First-principles data

GaAl3N4 (space group P3m1, no. 156), -1.2% axial strain in the [0001] direction; r2SCAN; cell volume per atom 11 A^3/atom
SrYAgTe3 (space group Cmcm, no. 63); PET-OMAD-S+D3(BJ) (machine-learned potential); cell volume per atom 28 A^3/atom
WV3N4 (space group P3m1, no. 156); r2SCAN; cell volume per atom 11 A^3/atom
FrLi3S2 (space group P-3m1); BLYP+D4+SOC; cell volume per atom 33 A^3/atom
LaBi2O4Cl (space group P4/mmm, no. 123); HSE06; cell volume per atom 18 A^3/atom
MgY2 (space group P4/mmm, no. 123); PBEsol; cell volume per atom 28 A^3/atom
CuC2N3 (space group Cmcm, no. 63), -2% (001) biaxial strain; rVV10; cell volume per atom 13 A^3/atom
YSc2InN4 (space group Pmm2, no. 25); PBEsol; cell volume per atom 12 A^3/atom
Ti2FeIr2PdAl2 (space group P-4m2, no. 115); HSE12s (remark: doubtful); cell volume per atom 14 A^3/atom
TeO2 (space group Aea2, no. 41); SCAN+rVV10; cell volume per atom 14 A^3/atom; vs experimental value: TeO2 (P41212): volume = 14.70 Å³/atom (diffraction)
chalcopyrite CuAlSe2 (space group I-42d, no. 122), +0.75% axial strain in the [110] direction; PET-OMat-S (machine-learned potential); cell volume per atom 22 A^3/atom; vs experimental value: unstrained CuAlSe2 (I-42d): volume = 21.54 Å³/atom (diffraction)
Al5N2P3 (space group R3m, no. 160), -0.8% axial strain in the [11-20] direction; HISS; cell volume per atom 16 A^3/atom
Ti2Co3NiAl6 (space group I4mm, no. 107); optB86b-vdW; cell volume per atom 13 A^3/atom
MgOF (space group C2/m, no. 12); PBEsol; cell volume per atom 10 A^3/atom
InAl4P4As (space group R3m, no. 160); PBEsol; cell volume per atom 22 A^3/atom
InGa5NP4As (space group R3, no. 146); PBEsol; cell volume per atom 20 A^3/atom